| Crystal | Space group | Case | expt. | Theory | Remark | Result |
|---|---|---|---|---|---|---|
| orthorhombic CoFeLa | Imma | - | - | GAM | - | net magnetic moment μ 1.03 μB per atom |
| cubic S2W | Pa-3 | - | - | LDA (VWN) | - | mean density of states in a window of roughly ±0.4 eV centred on EF 1.009 states/eV per atom |
| Y2Ga4AlBN8 | Amm2 | - | - | DFT (PBEsol) | - | onset energy of strong light absorption (abs. coeff. 10/μm) 2.740 eV; R at 589 nm 24.45 %; n at 589 nm 2.942; optical constant k at λ = 589 nm 0.194; n at 193 nm 2.245; optical constant k at λ = 193 nm 1.764 |
| orthorhombic HfO2 | Pmn21 | - | HfO2 (P21/c): volume 11.53 Å³/atom (diffraction) | r2SCAN meta-GGA | - | mean atomic volume 11.1 Å³ per atom |
| monoclinic ordered CdS0.75Se0.25 | Pc | - | - | PBEsol+D3(BJ) | doubtful: it includes the strain energy of another functional's geometry | ΔHf -0.62 eV atom⁻¹ |
| tetragonal Ag6O8SSn | I41/amd | +2% (110) biaxial strain | - | r2SCAN meta-GGA | - | calculated electronic band gap 0.00 eV |
| monoclinic ordered Zr0.5Ti1.5Pt2InSb | C2 | - | - | PET-OMat-S (machine-learned potential) | - | G_VRH 57.12 GPa; Young's modulus (Voigt–Reuss–Hill average) 150.1 GPa; ν (Hill average) 0.314; speed of sound (longitudinal, polycrystalline) 4.588 km/s; vt (polycrystal) 2.390 km/s; Debye temperature from elastic constants 290.5 K |
| tetragonal Ta5Ti2 | I4/mmm | -3.6% biaxial strain in (100), no Poisson relaxation | - | DFT (PBEsol) | - | mean density of states in a window of roughly ±0.2 eV centred on EF 1.519 states/eV per atom; strain energy per atom 58.65 meV per atom; average of the two in-plane principal stresses (tension taken as positive) -15.84 GPa |
| Na2AuGaF6 | C2/m | - | - | HSE06 hybrid DFT | - | mean atomic volume 14.9 Å³ per atom |
| orthorhombic AgS3SnTl | Cmcm | +0.8% (001) biaxial strain | - | DFT (PBEsol) | - | strain energy per atom 0.221 meV per atom; average of the two in-plane principal stresses (tension taken as positive) 0.339 GPa |
| tetragonal CoFeGaRu | P-42m | - | - | HSE06 hybrid DFT | - | calculated electronic band gap 0.00 eV |
| rhombohedral CdO6PtSr3 | R-3c | - | volume 14.14 Å³/atom (293 K, diffraction) | DFT (PBEsol) | - | mean atomic volume 14.0 Å³ per atom |
| monoclinic OSc4Zr | C2/c | - | - | SevenNet-0 (machine-learned potential) | - | mean atomic volume 19.1 Å³ per atom |
| Cu2CdSnSe4 | Pmm2 | - | - | DFT (PBEsol) | - | mean density of states in a window of roughly ±0.2 eV centred on EF 0.098 states/eV per atom |
| tetragonal AgLiSc2Se4 | I-4 | - | - | HSE06 hybrid DFT | - | calculated electronic band gap 2.82 eV |
| beta-O | - | - | - | HSE06+D3(BJ) | - | calculated electronic band gap 4.32 eV |